Computed values

Calculations on L12 ScRh3 with r2SCAN yield a phonon free energy Fph(50 K) of 30 meV atom⁻¹, a phonon free energy Fph(100 K) of 27 meV atom⁻¹, a phonon free energy Fph(200 K) of 9 meV atom⁻¹, a phonon free energy Fph(298 K) of -20 meV atom⁻¹, a phonon free energy Fph(600 K) of -153 meV atom⁻¹ and a phonon free energy Fph(1000 K) of -388 meV atom⁻¹. With r2SCAN, we obtain for Mg2NiCr3S8 [R-3m] (at 600 K) a phonon frequency below which 50% of the heat is carried of 61 cm⁻¹ and a phonon frequency below which 90% of the heat is carried of 178 cm⁻¹. With r²SCAN with spin–orbit coupling, we obtain for p-type conduction in Cs2 H4 Pd1 [P4_2/mnm] (remark: The holes are so heavy that they may hop rather than move in bands, which the calculation assumes) a thermoelectric power (TEP) at 900 K with doping of 1e+18 per cubic centimetre of 833 μV/K, a thermoelectric power (TEP) at 900 K with doping of 1e+19 per cubic centimetre of 634 μV/K, a thermoelectric power (TEP) at 900 K with doping of 1e+20 per cubic centimetre of 435 μV/K and a thermoelectric power (TEP) at 900 K with doping of 1e+21 per cubic centimetre of 232 μV/K. Calculations on yttrium indium oxide [P6_3/mmc] with r2SCAN yield an energy above the hull (EAH) of 26 meV atom⁻¹, a cohesive energy Ec of 5.84 eV atom⁻¹ and a density of 5.91 g cm⁻³. Calculations on As1 Cu2 Fe1 O6 [P1] with r²SCAN+U yield a maximum phonon frequency of 705 cm⁻¹, a maximum ωLO(Γ) of 705 cm⁻¹, an arithmetic mean of the phonon frequencies of 361 cm⁻¹, a Debye temperature from the mean phonon frequency of 692 K, a maximum phonon gap of 0 cm⁻¹ and a zero-point energy correction of 67.1 meV atom⁻¹. Calculations on YNbN2 [P63/mmc] with HSE06 with spin–orbit coupling yield an intrinsic thermopower at 300 K with a scattering rate proportional to the density of states of 552 μV/K, an intrinsic thermopower at 600 K with a scattering rate proportional to the density of states of 288 μV/K and an intrinsic thermopower at 900 K with a scattering rate proportional to the density of states of 196 μV/K. Calculations on Mg2 O6 Sb1 Sc1 [R3] with r2SCAN yield a Kurtz–Perry effective second-harmonic generation coefficient dKP of 2.28 pm/V, a max. d_SHG (all polarizations parallel) of 4.22 pm/V and a Miller coefficient of 0.119 pm/V. Calculations on Ag2 O12 Sr1 V4 [P4/nbm] with r2SCAN yield a frequency of the highest polar LO mode of 965 cm⁻¹. With r2SCAN, we obtain for calcite-type gallium borate a dE_g/dT due to thermal expansion at 300 K of -0.28 meV/K, a ΔEg from zero-point lattice expansion of -131 meV and a ΔEg(300 K) from thermal expansion (incl. zero-point) of -175 meV. Calculations on Sc2Se3 [C2/m] (at 300 K) with r2SCAN yield a lattice thermal conductivity of 4.3 W/(m K), an isotopically pure lattice thermal conductivity of 4.4 W/(m K), a κ_lat (grain size 100 nm) of 2.9 W/(m K), a lattice component of thermal diffusivity of 2.7 mm²/s, a constant-volume volumetric heat capacity ρc_v of 1.62 MJ/(m³ K) and a heat-capacity-weighted mean anharmonic linewidth relative to frequency (%) of 1.4. With r2SCAN, we obtain for As1 Nb1 Si1 [P4/nmm] a resistivity ρ at 300 K of 41.0 micro-ohm cm. Measurements on As1 Nb1 Si1 (P4/nmm) find a resistivity of 410 μΩ cm (300 K). With r2SCAN, we obtain for Mg2 Mn1 S6 Sc2 [C2/m] a √⟨u²⟩ per Cartesian component for Mg at 0 K of 0.060 Å, a √⟨u²⟩ per Cartesian component for Mn at 0 K of 0.054 Å, a √⟨u²⟩ per Cartesian component for Sc at 0 K of 0.047 Å and a √⟨u²⟩ per Cartesian component for S at 0 K of 0.051 Å. With r2SCAN, we obtain for O7 Pr3 Sb1 [Cmcm] (remark: has imaginary modes) a high-frequency relative permittivity of 4.17, a refractive index (RI) of 2.04, a birefringence of 0.031, a normal-incidence reflectance below the band gap of 0.117, an αe of 19.8 Å³ per formula unit and a frequency of the highest polar LO mode of 711 cm⁻¹. With HSE06 with spin–orbit coupling, we obtain for electrons in Cu2InAlSe4 [I-42m] a thermoelectric power (TEP) at 900 K with doping of 1e+18 per cubic centimetre of -395 μV/K, a thermoelectric power (TEP) at 900 K with doping of 1e+19 per cubic centimetre of -209 μV/K and a thermoelectric power (TEP) at 900 K with doping of 1e+20 per cubic centimetre of -94 μV/K. Calculations on Ba3SrRu2O9 [P-3m1] (at 300 K) with r2SCAN yield a cubic-to-harmonic force ratio in percent at classical thermal displacements of 15, a 100 × τ_4ph⁻¹/τ_total⁻¹ for heat-carrying modes of 13 and a coherence contribution to lattice thermal conductivity in percent of 19. Calculations on p-type conduction in F2 O4 Pb2 Se1 [C2/c] with HSE06 with spin–orbit coupling yield a thermoelectric power (TEP) at 300 K with doping of 1e+18 per cubic centimetre of 593 μV/K, a thermoelectric power (TEP) at 300 K with doping of 1e+19 per cubic centimetre of 395 μV/K, a thermoelectric power (TEP) at 300 K with doping of 1e+20 per cubic centimetre of 197 μV/K and a thermoelectric power (TEP) at 300 K with doping of 1e+21 per cubic centimetre of 39 μV/K.